Computed values

| Formula | Symmetry | Case | Method | Volume per atom [Å3/atom] | measured |
|---|---|---|---|---|---|
| LiAg7 | Fm-3m | - | MACE-MPA-0 (machine-learned potential) | 17.7 | - |
| rock-salt LaSb | Fm-3m | - | PBE | 35.1 | volume = 33.93 Å³/atom (diffraction) |
| rhombohedral In3GaP4 | R3m | - | PBEsol+D3(BJ) | 23.8 | - |
| Al3As2Sb | Cm | +3% biaxial strain in the (001) plane | PET-MAD-S 1.6 (machine-learned potential) | 25.9 | - |